With r2SCAN meta-GGA, we obtain for cubic In5AgS8 a mean atomic volume of 23.0 A^3/atom. With r2SCANh, we obtain for Zn2SiS4 in #31 a mean atomic volume of 20.7 A^3/atom. When TiBaO3 (R3m) is measured, the volume is 12.84 Å³/atom (diffraction). With GGA-PBEsol, we obtain for rhombohedral TiBaO3 a mean atomic volume of 12.7 A^3/atom. Calculations on ScBa2SbO6 in #225 with r2SCAN meta-GGA yield a mean atomic volume of 13.9 A^3/atom.